Formula  Symmetry  System  Theory  Average volume per atom [Å3/atom]  observed
ordered InSe0.25S0.75  Pm  -  PET-OMat-S+D3(BJ) (machine-learned potential)  23.8  -
Sc2Co3Si5 (scandium cobalt silicide)  C2/c  -  PBE  13.8  -
Hf3SnO8 (hafnium tin oxide)  P-43m  -  BLYP  11.7  -
CoNiSe2 (cobalt nickel selenide)  P-3m1  +1% biaxial strain in the (0001) plane  PBE  15.5  -
ε-Bi2O3  Pccn  -  PBEsol  17.5  volume 17.62 Å³/atom (293 K, diffraction)
Ni2InSn intermetallic  Fm-3m  -2% biaxial strain in the (001) plane  PET-OMat-S (machine-learned potential)  15.6  -
Cd3HgTe4  P3m1  +0.5% biaxial strain in the (0001) plane  Stillinger-Weber (force field)  34.1  -
HgSTe4  Pmmn  at 3 GPa  r²SCAN  27.6  -